At the DFT (r2SCAN) level, Na₃InCl₆ (R3̄, No. 148) shows an incompressibility of 25 GPa.
At the DFT (r2SCAN) level, MgZrN₂ (P3m1, No. 156) shows an incompressibility of 177 GPa.
According to DFT-PBEsol, MnCo₄Al₂Cd (Pmmm, No. 47) has an incompressibility of 185 GPa.
According to hybrid DFT (HSE06), Ba₄Mg₃Li (P4/mmm, No. 123) has an incompressibility of 14 GPa.
At the HSE12s level, MgAg2ZrSe4 (I-4) (on the lattice of MgAg2TiSe4) shows an incompressibility of 59 GPa.
At the DFT-PBEsol level, TiPd₇ (Fm3̄m, No. 225) (under an applied pressure of 3 GPa) shows an incompressibility of 221 GPa.
At the MACE-MPA-0 (machine-learned potential) level, ScIrPdB₂ (I4̄m2, No. 119) shows an incompressibility of 197 GPa.
At the PET-MAD-S 1.6 (machine-learned potential) level, LaRhGa₄Si₂ (P4/mmm, No. 123) shows an incompressibility of 95 GPa.
According to SevenNet-l3i5 (machine-learned potential), MnCo₇ (P6̄m2, No. 187) has an incompressibility of 109 GPa.
According to PET-OMat-S (machine-learned potential), Al7N5P2 (R3m) has an incompressibility of 135 GPa.
At the DFT (LDA) level, CaSnS₃ (Pm3̄m, No. 221) (under an applied pressure of 12 GPa) shows an incompressibility of 122 GPa.
At the PET-MAD-S 1.6 (machine-learned potential) level, Ga₆NP₄As (P3m1, No. 156) shows an incompressibility of 86 GPa.
At the MACE-MPA-0 (machine-learned potential) level, fcc Ir (Fm-3m) shows an incompressibility of 447 GPa. In experiments on it, the bulk modulus is 383 GPa (fcc, powder, 300 K, diamond-anvil cell x-ray diffraction).
According to MACE-MPA-0 (machine-learned potential), Ni₃AuCu₂In₂ (Amm2, No. 38) has an incompressibility of 117 GPa.
At the DFT (r2SCAN) level, Ti2MoAl (P4/mmm) shows an incompressibility of 145 GPa.
At the PET-OMat-S (machine-learned potential) level, NaLiWO₄ (I4̄, No. 82) shows an incompressibility of 28 GPa.